{"formula": "monoclinic ZnCd4SSeTe3", "sg": "Cm, No. 8", "xc": "DFT-PBEsol", "theoretical direct band gap [eV]": 0.383}
{"formula": "trigonal ordered AlAs0.5Sb0.5", "sg": "P3m1, No. 156", "xc": "DFT-PBEsol", "V/N [Å³/atom]": 25.9}
{"formula": "trigonal ScKTe2", "sg": "P-3m1, No. 164", "xc": "DFT (LDA)", "hole effective mass (harmonic mean over directions) [m₀]": 0.240}
{"formula": "rhombohedral Ti2PtNiGe2", "sg": "R3m, No. 160", "case": "+2% [0001] uniaxial strain, lateral dimensions fixed", "xc": "DFT-PBEsol", "lowest Γ-point phonon frequency excluding acoustic modes (imaginary reported as negative) [cm⁻¹]": 109.0}
{"formula": "rhombohedral VPbO2", "sg": "R-3m, No. 166", "case": "+3% [1-100] uniaxial strain, lateral dimensions fixed", "xc": "DFT-PBEsol", "average nearest-neighbour interatomic distance [Å]": 2.149, "minimum first-shell distance around O [Å]": 2.031, "distance from O to its farthest first-shell neighbor [Å]": 2.054}
{"formula": "cubic Cu3As (copper(I) arsenide)", "sg": "Pm-3m, No. 221", "xc": "DFT (r2SCAN)", "signed birefringence (n_ε − n_ω)": 0.000}
{"formula": "rhombohedral Ga4AlPAs4", "sg": "R3m, No. 160", "case": "(0001) in-plane biaxial strain of -2.25%", "xc": "hybrid DFT (HSE06)", "lowest Γ-point phonon frequency excluding acoustic modes (imaginary reported as negative) [cm⁻¹]": 48.11}
{"formula": "orthorhombic Ga3AlP2As2", "sg": "Fmm2, No. 42", "case": "+1.8% [010]/[001] shear strain", "xc": "GFN1-xTB (tight binding)", "elastic strain energy [meV atom⁻¹]": 0.917, "shear stress τ [GPa]": 0.729}
{"formula": "tetragonal ordered Hf0.5Zr0.5Zn", "sg": "P4mm, No. 99", "xc": "LAK", "DOS within ~0.2 eV of E_F [states/eV per atom]": 0.616, "mean Fermi speed [10⁵ m/s]": 3.661}
{"formula": "cubic LiNbOsSn", "sg": "F-43m, No. 216", "xc": "MACE-MPA-0+D3(BJ) (machine-learned potential)", "bulk modulus K [GPa]": 220}
{"formula": "rhombohedral Ta2SiC", "sg": "R-3m, No. 166", "xc": "DFT-PBEsol", "enthalpy of formation [eV per atom]": -0.44}
{"formula": "RbCO3", "sg": "R-3c", "case": "-1.2% biaxial strain in the (11-20) plane", "measured": "unstrained RbCO3 (P21/c): volume = 15.37 Å³/atom (diffraction)", "xc": "hybrid DFT (HSE06)", "V/N [Å³/atom]": 20.5}
{"formula": "monoclinic Au6Sb3Te2Se", "sg": "Cm, No. 8", "xc": "DFT (LDA)", "remark": "doubtful: it includes the strain energy of another functional's geometry", "enthalpy of formation [eV per atom]": -0.06}
{"formula": "orthorhombic LuScInF7", "sg": "Amm2, No. 38", "xc": "SevenNet-0 (machine-learned potential)", "highest Gamma-point phonon wavenumber of the calculated cell [cm⁻¹]": 483.0}
{"formula": "kesterite-type Cu2ZnGeTe4", "case": "+1% uniaxial deformation along [100]", "xc": "r2SCAN+D3(BJ)-ATM", "V/N [Å³/atom]": 26.9}
{"formula": "zincblende cadmium(II) selenide", "case": "-1.5% uniaxial deformation along [111]", "measured": "unstrained CdSe (P63mc): volume = 28.05 Å³/atom (diffraction)", "xc": "SevenNet-0 (machine-learned potential)", "V/N [Å³/atom]": 29.8}
{"formula": "orthorhombic CdZn3STe3", "sg": "Amm2, No. 38", "xc": "OFR2", "CBM effective mass [m₀]": 0.13}
{"formula": "tetragonal CaPb2SnTe4", "sg": "P4/mmm, No. 123", "case": "(001) in-plane biaxial strain of -2.4%", "xc": "DFT-PBEsol", "elastic strain energy [meV atom⁻¹]": 16.35, "mean biaxial stress (tension positive) [GPa]": -3.593}
{"formula": "trigonal PtZrSe3Te", "sg": "P3m1, No. 156", "xc": "r2SCAN+rVV10", "lowest Γ-point phonon frequency excluding acoustic modes (imaginary reported as negative) [cm⁻¹]": 26.59}
{"formula": "InAl3AsSb3", "sg": "R3m", "xc": "mBEEF", "CBM effective mass [m₀]": 0.16}
{"formula": "monoclinic Mg4GeTe3S2", "sg": "Cm, No. 8", "xc": "DFT (LDA)", "theoretical bandgap [eV]": 0.30}
{"formula": "monoclinic Sr2La2Ag2Se5S", "sg": "C2/m, No. 12", "xc": "DD-RSH-CAM+SOC", "theoretical bandgap [eV]": 2.12}
{"formula": "tetragonal YScGa2N4", "sg": "P4mm, No. 99", "xc": "hybrid DFT (HSE06)", "V/N [Å³/atom]": 11.4}
{"formula": "monoclinic Ti6Al3CN2", "sg": "C2/m, No. 12", "case": "using the Hf6Al3CN2 cell parameters", "xc": "r2SCAN-L", "DOS within ~0.4 eV of E_F [states/eV per atom]": 0.690}
{"formula": "ilmenite-type MnNiO3", "measured": "a = 4.905 Å (ilmenite, 298 K)", "xc": "DFT (r2SCAN)", "length of lattice vector a [Å]": 4.881, "cell length c [Å]": 13.52, "mass per unit volume [g cm⁻³]": 5.775, "average nearest-neighbour interatomic distance [Å]": 1.894}
{"formula": "rhombohedral InGaB2N4", "sg": "R3m, No. 160", "xc": "r2SCAN+rVV10+SOC", "enthalpy of formation [eV per atom]": -0.30}
{"formula": "monoclinic Cd3HgZn2Se6", "sg": "Cm, No. 8", "xc": "PET-OMAD-S (machine-learned potential)", "polycrystalline transverse sound velocity [km/s]": 1.725, "Debye temperature from elastic wave velocities [K]": 194.2}
{"formula": "triclinic In2SnS5", "sg": "P1, No. 1", "xc": "hybrid DFT (HSE06)", "theoretical bandgap [eV]": 2.50}
{"formula": "cubic Cu6Al2B", "sg": "Fm-3m, No. 225", "xc": "PET-MAD-S 1.6 (machine-learned potential)", "V/N [Å³/atom]": 11.9}
{"formula": "orthorhombic ordered BaS0.2Se0.8", "sg": "Immm, No. 71", "xc": "DFT-PBEsol", "enthalpy of formation [eV per atom]": -2.09}
{"formula": "tetragonal Ca4Cd", "sg": "I4/m, No. 87", "xc": "hybrid DFT (HSE06)", "DOS within ~0.2 eV of E_F [states/eV per atom]": 0.697, "Hill shear modulus [GPa]": 9.00, "aggregate Young's modulus Y (VRH) [GPa]": 23.51, "elastic stiffness c11 [GPa]": 30.64, "elastic stiffness c12 [GPa]": 15.63, "elastic stiffness c13 [GPa]": 12.28}
{"formula": "triclinic MgBeSnPbP2As2", "sg": "P1, No. 1", "xc": "DFT-PBEsol", "enthalpy of formation [eV per atom]": -0.13}